First-principles data

Q: What does revPBE give for an arsenic dopant on a sulfur site (As_S) in orthorhombic K2MnS2 [No. 72] (25% As) (remark: not the ground state)?
A: The net spin moment of the cell is 9 μB and the largest spin moment on one atom is 3.909 μB.

Q: What does HSE06@PBE give for a (110) film of InAs (about 9 Å thick)?
A: The computed band gap is 1.37 eV.

Q: What does DFT (PBE) give for B-site Zn in calcite-type BGaO₃ (sublattice concentration 1/8)?
A: The net spin moment of the cell is 1 μB and the largest spin moment on one atom is 0.177 μB.

Q: What does HSEsol give for the (0001) facet of rhombohedral ScInO3 [No. 148] (4.8 Å film)?
A: The electron affinity is 2.80 eV.

Task: estimate the DFT (PBEsol) result for tetragonal ScSbO4 [No. 82].
Answer: lattice constant a 6.042 Å and lattice constant c 8.693 Å

Task: estimate the DFT (PBE) result for the (100) facet of Th2S3-type titanium(III) oxide (7.9 Å film).
Answer: mean distance to the nearest neighbour 1.962 Å, distance between the film's outermost nuclei 7.993 Å and shortest distance between two atoms 1.836 Å

Task: estimate the HSE06@PBE result for a neutral zinc self-interstitial (Zn_i) in monoclinic MgZn5O6 [No. 8] (24-atom cell).
Answer: computed widest gap near the Fermi level 1.675 eV and computed gap between filled and empty levels 0.992 eV

Q: What does HSE06 hybrid DFT give for an isolated sheet of 2H-tungsten ditelluride [No. 194] (3 layers)?
A: The electron affinity is 3.60 eV.

Q: What does PBE+D3(BJ) give for a sheet of ScNbPTe2 [R3m] (1 layer) (remark: doubtful)?
A: The work function is 4.53 eV.

Q: What does HSE06 hybrid DFT give for the (110) facet of anatase titanium dioxide [No. 141] (6.7 Å film)?
A: The computed smallest direct gap is 3.776 eV.
When bulk TiO2 (anatase, I41/amd) is measured, the smallest direct gap is 3.5 eV.

Q: What does r2SCAN meta-GGA give for a neutral hafnium-on-beryllium antisite defect (Hf_Be) (site 2 of 3) in hexagonal Be10HfZr [No. 191] (36-atom cell)?
A: The density of states within about 0.4 eV of the Fermi level is 0.253 states/eV per atom.

Q: What does PBE+D3(BJ) give for trigonal InGaNAs [No. 156]?
A: The density of states within about 0.2 eV of the Fermi level is 0.116 states/eV per atom.

Task: estimate the PBE+D3(BJ) result for an isolated sheet of rhombohedral NiTiCl6 [No. 146] (1 layer).
Answer: largest spin moment on one atom 1.421 μB

Task: estimate the DFT-LDA result for a copper dopant on a magnesium site (Cu_Mg) (site 2 of 2) in monoclinic MgZn2O3 [No. 8] (1 in 6).
Answer: lattice constant a 11.66 Å, lattice constant b 3.217 Å, lattice constant c 7.558 Å, mean distance from the doped site to its 4 nearest neighbours 1.958 Å and change in volume per atom -0.190 %

Q: What does DFT (PBEsol) give for the (11-20) facet of trigonal CuInSSe [No. 156] (6.0 Å film)?
A: The electron affinity is 4.56 eV.

Task: estimate the DFT (PBEsol) result for orthorhombic Ge2N2O [No. 36].
Answer: lattice constant a 9.375 Å, lattice constant b 5.795 Å and lattice constant c 5.143 Å
Experiment gives Ge2N2O (Cmc21) a = 9.312, b = 5.755, c = 5.105 Å (diffraction, on the paper's own axes).

Task: estimate the r2SCAN meta-GGA result for tetragonal CdCu2 [No. 141].
Answer: volume 14.4 Å³/atom

Task: estimate the r2SCAN meta-GGA result for monoclinic Li2CoTiO4 [No. 12].
Answer: largest spin moment on one atom 2.554 μB

Task: estimate the PET-MAD-S 1.6 (machine-learned potential) result for rock-salt scandium nitride [No. 225].
Answer: shear modulus (Hill average) 171.0 GPa, Young's modulus (Hill average) 400.2 GPa, elastic constant C11 423.3 GPa, elastic constant C12 91.72 GPa, elastic constant C44 174.6 GPa and Poisson's ratio (Hill average) 0.170

Task: estimate the DFT (PBE) result for trigonal Pd5Ni [No. 164].
Answer: lattice constant a 2.766 Å and lattice constant c 13.33 Å

Q: What does r2SCAN meta-GGA give for Pd substituting for Rh in Li4RhH4 [I4/m] (1 in 4) (remark: doubtful: it includes the strain energy of another functional's geometry)?
A: The substitution energy is 0.47 eV.

Task: estimate the r2SCAN meta-GGA result for the (100) facet of FeB-type titanium monosilicide (12.9 Å film).
Answer: surface energy 2.47 J/m2

Task: estimate the DFT-LDA result for a neutral phosphorus-on-indium antisite defect (P_In) (next to 1 N) in rhombohedral In2NP [No. 160] (28-atom cell) (remark: doubtful: the average over energy may be far from the value at the Fermi level itself, and can even change the other way).
Answer: density of states within about 0.4 eV of the Fermi level 0.125 states/eV per atom

Q: What does r2SCAN meta-GGA give for the (100) facet of rutile-type zirconia [No. 136] (9.8 Å film)?
A: The electron affinity is 3.52 eV.
As measured, ZrO2 (phase not stated) has an electron affinity of 2.07 eV.